Computed values

r2SCAN run on CaPdSb [Pnma] finished: field gradient Vzz (Ca) = 0.42 ×10²¹ V/m², field gradient's asymmetry (Ca) = 0.36, quadrupole coupling size (Ca) = 0.410 MHz, highest NQR line (Ca) = 0.087 MHz, field gradient Vzz (Pd) = 4.17 ×10²¹ V/m², field gradient's asymmetry (Pd) = 0.13
r2SCAN run on CrRh2Pt3 [Fddd] finished: plasma frequency = 3.71 eV, rms Fermi velocity = 2.57 ×10⁵ m/s, resistivity times mean free path = 10.1 ×10⁻¹⁶ Ω m², lowest plasma frequency = 3.09 eV, highest plasma frequency = 4.54 eV, resistivity times mean free path along best axis = 7.40 ×10⁻¹⁶ Ω m²
r2SCAN+rVV10 run on WMo2Te2Se4 [P3m1] finished: mean Bader basin volume (W) = 14.7 Å³, mean Bader basin volume (Mo) = 14.8 Å³, mean Bader basin volume (Te) = 29.9 Å³, mean Bader basin volume (Se) = 25.5 Å³
r2SCAN run on monoclinic Zn2Pt8Ti [C2/m, no. 12] finished: formation energy = -0.54 eV per atom
r2SCAN run on tetragonal ZnPtSc2 [P4/mmm, no. 123] finished: states at Fermi level with spin-orbit coupling = 0.59 per eV per atom, cohesive energy with spin-orbit coupling = 4.54 eV/atom
r2SCAN + SOC run on C5H7Cl3N2O [P21/c] finished: r2SCAN gap with the coupling = 2.65 eV
r2SCAN run on rhombohedral Al8Hf3Y [R3m, no. 160] finished: states at the Fermi level per eV per atom of its element (Y 4d) = 0.72, states at the Fermi level per eV per atom of its element (Hf 5d) = 0.91, states at the Fermi level per eV per atom of its element (Al 3p) = 0.051
r2SCAN+rVV10 run on cubic RhRbCs2Cl6 [Fm-3m, no. 225] finished: volume = 30.8 Å³ per atom
r2SCAN shifted to the HSE06 gap run on rhombohedral SrBaNF [R3m, no. 160] finished: refractive index at 589 nm (across c) = 2.38, refractive index at 589 nm (along c) = 2.25
r2SCAN run on monoclinic NiY5S4 [C2/m, no. 12] finished: field gradient Vzz (Ni) = 3.62 ×10²¹ V/m², field gradient's asymmetry (Ni) = 0.94, quadrupole coupling size (Ni) = 14.2 MHz, highest NQR line (Ni) = 8.07 MHz
r2SCAN+rVV10 run on tetragonal InCd2AgSe4 [I-42m, no. 121] finished: electron density of states mass = 0.082 m_e, effective density of conduction states at 300 K = 5.9e+17 per cm³, distance to the next conduction band = 2.27 eV, hole mass = 0.68 m_e, hole density of states mass = 0.81 m_e, effective density of valence states at 300 K = 1.8e+19 per cm³
r2SCAN run on tetragonal TiAlN2 [P4/mmm, no. 123] finished: formation energy = -1.52 eV per atom
r2SCAN run on tetragonal Al5PtCe [P4/mmm, no. 123] finished: volume = 18.8 Å³ per atom
HSE06 run on monoclinic Cd2Rb2Se2S [C2/m, no. 12] finished: calculated least direct gap = 2.29 eV, calculated band gap with spin-orbit coupling = 2.26 eV
r2SCAN+U run on trigonal NpAgRbCl6 [P-31c, no. 163] finished: formation energy = -1.83 eV per atom
r2SCAN+rVV10 run on monoclinic C4H5CoN9 [P2_1/c, no. 14] finished: electron density of states mass = 20 m_e, effective density of conduction states at 300 K = 2.3e+21 per cm³, distance to the next conduction band of its spin = 0.00 eV, hole density of states mass = 18 m_e, effective density of valence states at 300 K = 1.9e+21 per cm³, distance to the next valence band of its spin = 0.00 eV
r2SCAN run on orthorhombic Hg2MoO6Se [Pbcm, no. 57] finished: hole mass (along c) = 1.9 m_e, hole mass (along a) = 2.7 m_e, hole mass (along b) = 3.4 m_e
r2SCAN+rVV10 run on rhombohedral Tb3CeRb3Se8 [R-3m, no. 166] finished: hole mass (in the ab plane) = 0.73 m_e, hole mass (along c) = 9.3 m_e
r2SCAN + SOC run on monoclinic Ga10Pb3GeO20 [C2/m, no. 12] finished: valence spin splitting = 0.00 meV, valence spin splitting coefficient α = 0.00 eV Å, conduction spin splitting = 0.00 meV, conduction spin splitting coefficient α = 0.00 eV Å
r2SCAN run on monoclinic IrBa2Rb2O6 [C2/m, no. 12] finished: nearest neighbours (Ir–O) = 1.96 Å, nearest neighbours (Ba–O) = 2.62 Å, nearest neighbours (Rb–O) = 2.79 Å
r2SCAN run on CaNi2As2 [P-3m1] finished: mean Bader charge (Ca) = 1.39 e, mean Bader charge (Ni) = 0.05 e, mean Bader charge (As) = -0.75 e
r2SCAN run on monoclinic Sn2Ag8Mg [C2/m, no. 12] finished: permittivity at 633 nm (ε1) = -20, permittivity at 633 nm (ε2) = 20
r2SCAN+U+rVV10 shifted to the HSE06 gap run on monoclinic VLi4I6F [Cm, no. 8] finished: refractive index at long wavelengths = 2.06, electronic permittivity = 4.24, refractive index at 589 nm = 2.41, birefringence at long wavelengths = 0.040, birefringence at 589 nm = 0.360, onset of direct absorption at 1 per μm = 1.97 eV
r2SCAN run on tetragonal GaCd2AgO4 [I-42m, no. 121] finished: interband onset = 0.31 eV, sunlight absorbed by an opaque piece = 85 %, daylight through a 10 nm film = 81 %, width of hyperbolic range = 0.00 eV, mean interband ε2 from 800 to 2500 nm = 1.8
r2SCAN run on tetragonal GaVAsO [P4/nmm, no. 129] finished: mean Bader charge (V) = 1.59 e, mean Bader charge (Ga) = 0.58 e, mean Bader charge (As) = -0.78 e, mean Bader charge (O) = -1.39 e
r2SCAN+U run on triclinic Co(VO)2(PO4)2·4H2O [P-1, no. 2] finished: volume = 9.7 Å³ per atom; vs measured: V2CoP2H8O14 (I4/m): volume = 10.03 Å³/atom (296 K, diffraction)
r2SCAN run on YZr2Al6 [P6/mmm] finished: mean Bader basin volume (Y) = 15.8 Å³, mean Bader basin volume (Zr) = 16.9 Å³, mean Bader basin volume (Al) = 20.0 Å³
r2SCAN+rVV10 run on tetragonal CdNa2GeS4 [I-4, no. 82] finished: energy above hull = 20 meV/atom, cohesive energy = 3.42 eV/atom, density = 3.08 g/cm³
r2SCAN+rVV10 shifted to the HSE06 gap run on rhombohedral sodium hexachlorozirconate(IV) [R-3, no. 148] finished: refractive index at long wavelengths = 1.77, electronic permittivity = 3.12, refractive index at 589 nm = 1.81, birefringence at long wavelengths = 0.013, birefringence at 589 nm = 0.012, Abbe number = 27
r2SCAN run on hexagonal SnMgBa [P6_3/mmc, no. 194] finished: volume = 35.0 Å³ per atom
r2SCAN run on hexagonal Al3CuLa2 [P6_3/mmc, no. 194] finished: interband ε2 (3 eV) = 14, interband ε2 (5 eV) = 7.6
r2SCAN run on tetragonal Pd6NiCo [P4/mmm, no. 123] finished: nearest neighbours (Co–Pd) = 2.71 Å, nearest neighbours (Ni–Pd) = 2.71 Å, nearest neighbours (Pd–Pd) = 2.71 Å